optB86b-vdW predicts that sodium bromate (space group P213, No. 198) has a formation enthalpy of -0.67 eV atom⁻¹. Experimentally, it has a formation enthalpy of -334.1 kJ/mol (298.15 K, National Bureau of Standards evaluation of thermochemical measurements). HSE06+D3 predicts that zircon-type LuPO4 (space group I41/amd) has a formation enthalpy of -3.21 eV atom⁻¹. In experiments on it, the formation enthalpy is -3.378 eV/atom (powder, 298.15 K, oxide-melt solution calorimetry).